Calculated properties

We ran LDA on Mg₂Si in No. 225 (remark: without LO-TO splitting) and found that its highest zone-center phonon frequency is 287 cm-1. When Mg2Si (Fm-3m) is measured, the highest zone-centre phonon is 267 cm⁻¹ (at 300 K).
We ran SCAN on Cr₅Si₃ in No. 140 and found that its formation energy is -0.18 eV/atom. In experiments on it, the formation enthalpy is -270 kJ/mol.
When alpha-V2O5 in Pmmn (on the r2SCAN+rVV10 structure) is calculated with r2SCANh, the calculated band gap is 2.92 eV. In experiments on it, the band gap is 2.24 eV (orthorhombic, semiconducting state, below transition temperature).
When hcp Ru in No. 194 is calculated with r2SCAN, the isotropic shear modulus is 209 GPa, the isotropic Young's modulus is 520 GPa, the isotropic Poisson's ratio is 0.245, the elastic constant C11 is 610 GPa, the elastic constant C12 is 200 GPa and the elastic constant C13 is 188 GPa. Experiment gives it a shear modulus of 170 GPa (296 K), a Young's modulus of 414 GPa (annealed), a Poisson's ratio of 0.25 (hcp, 298 K, annealed), a C11 of 563 GPa, a C12 of 188 GPa and a C13 of 168.2 GPa (hcp, single crystal, 298 K, adiabatic).
We ran HSE06+D3 on B1 CsF (remark: of the electrons alone, at long wavelengths) and found that its refractive index is 1.50 and its birefringence is 0.000. As measured, it has a refractive index of 1.478 (291 K).
When AgBiP2Se6 in R-3 is calculated with HSE06, corrected for spin-orbit coupling, the formation energy is -0.22 eV/atom.
When Sr(OH)2 in Pnma is calculated with r2SCAN+D4, the calculated least direct gap is 4.99 eV.
When LiBH4 in Pnma is calculated with vdW-DF3-opt2, the lattice constant a is 6.951 Å, the lattice constant b is 4.344 Å and the lattice constant c is 6.557 Å.
We ran revPBE+D3 on B2 ZrCo (remark: in its own antiferromagnetic order) and found that its net magnetic moment is 0.00 μB/atom.
When 1T-CrTe₂ is calculated with HSE06+D3 (remark: D3 may have made this false), the formation energy is -0.48 eV/atom.
We ran vdW-DF3-opt2 on SmCrO₃ in No. 62 and found that its volume is 11.2 Å³/atom. Experimentally, SmCrO3 (Pm-3m) has a volume of 11.50 Å³/atom (diffraction).
We ran r2SCAN on type-IX clathrate Ba₆Ge₂₅ and found that its volume is 25.3 Å³/atom.
We ran HSE06 with spin-orbit coupling on zinc-blende GaAs in No. 216 (geometry optimized with r2SCAN) and found that its calculated least direct gap is 1.24 eV. Measurements on it find a band gap of 1.43 eV (bulk).
We ran HISS on Pb₂Nb₂O₃(SeO₃)₄ in No. 15 (geometry optimized with r2SCAN) and found that its calculated least direct gap is 4.37 eV.
When Na₂Ti₂Sb₂O in No. 139 is calculated with revPBE+D3, the volume is 19.2 Å³/atom. In experiments on it, the volume is 20.40 Å³/atom (diffraction).
We ran rVV10 on Heusler Ni₂TiGa in No. 225 and found that its net magnetic moment is 0.00 μB/atom.
When HgIn2Te4 in I-42m is calculated with AM05, the lattice constant a is 6.225 Å and the lattice constant c is 12.720 Å. In experiments on it, a = 6.186, c = 12.37 Å (defect stannite).
When demicheleite-(Cl) (BiSCl) is calculated with BLYP (remark: it relaxed far from the starting structure), the calculated least direct gap is 1.82 eV. In the lab, BiSCl (Pnma) shows a band gap of 1.9 eV (powder).
When γ-CuBr in F-43m (on the r2SCAN structure) is calculated with r2SCAN with independent particles and HSE06's gap, where absorption reaches 1 per μm, the calculated optical gap is 2.21 eV. When it is measured, the band gap is 2.94 eV (cubic, 293 K).
When Fe₂VSn in No. 225 is calculated with r2SCAN, the formation energy is 0.04 eV/atom.
We ran AM05 on diamond cubic Si in No. 227 and found that its calculated band gap is 0.51 eV. Experiment gives Si (Fd-3m) a band gap of 1.12 eV (cubic, 298 K).
We ran HSE06+D3 on PrAs in No. 225 (remark: 4f levels left out) and found that its calculated band gap is 0.00 eV.
We ran rVV10 on chalcopyrite MnGeP₂ and found that its volume is 20.6 Å³/atom.
We ran SCAN on MgO in No. 225 and found that its elastic constant C33 is 327 GPa, its elastic constant C44 is 160 GPa and its elastic constant C66 is 160 GPa. Experimentally, it has a C44 of 148 GPa (periclase, single crystal, 298 K).
We ran r2SCAN, with HSE06's ε∞ on orthorhombic CuGeO₃ and found that its static dielectric constant is 6.5.
When LaCuOTe in No. 129 is calculated with LDA, the lattice constant a is 4.099 Å and the lattice constant c is 9.057 Å. Measurements on it find a = 4.181, c = 9.342 Å (Rietveld refinement of powder diffraction).
We ran r2SCAN0 on Y₂C electride and found that its lattice constant a is 3.636 Å and its lattice constant c is 18.194 Å. Experimentally, Y2C (R-3m) has a = 3.616, c = 17.965 Å.
We ran PBE0 on scheelite-type BaMoO₄ in No. 88 and found that its elastic constant C33 is 83.6 GPa, its elastic constant C44 is 27.8 GPa and its elastic constant C66 is 31.4 GPa.
We ran evGW0 on pyrite-type OsS₂ (geometry optimized with r2SCAN) and found that its calculated band gap is 0.46 eV. Experimentally, it has an optical gap of 2.0 eV (pyrite, polycrystal).
We ran r2SCAN+U+rVV10 on francisite (BiCu₃O₂(SeO₃)₂Cl) and found that its formation energy is -1.00 eV/atom.
When gray tin (Sn) is calculated with PBE+D3, the isotropic shear modulus is 21.5 GPa, the isotropic Young's modulus is 54.4 GPa, the isotropic Poisson's ratio is 0.269, the elastic constant C11 is 58.9 GPa, the elastic constant C12 is 29.4 GPa and the elastic constant C13 is 29.4 GPa. Experimentally, it has a C11 of 69 GPa (semiconducting form) and a C12 of 29.3 GPa (semiconducting form). Experimentally, Sn (I41/amd) has a shear modulus of 20 GPa. Experimentally, Sn (tetragonal (white tin), I41/amd) has a Young's modulus of 53 GPa. Experimentally, Sn (tetragonal, I41/amd) has a Poisson's ratio of 0.33 (298 K).
When RbSn2Br5 in I4/mcm is calculated with PBE+D3, the lattice constant a is 8.324 Å and the lattice constant c is 14.705 Å. Experimentally, it has a = 8.433, c = 14.735 Å (tetragonal, (NH4)Pb2Br5 type, 295 K, neutron powder diffraction).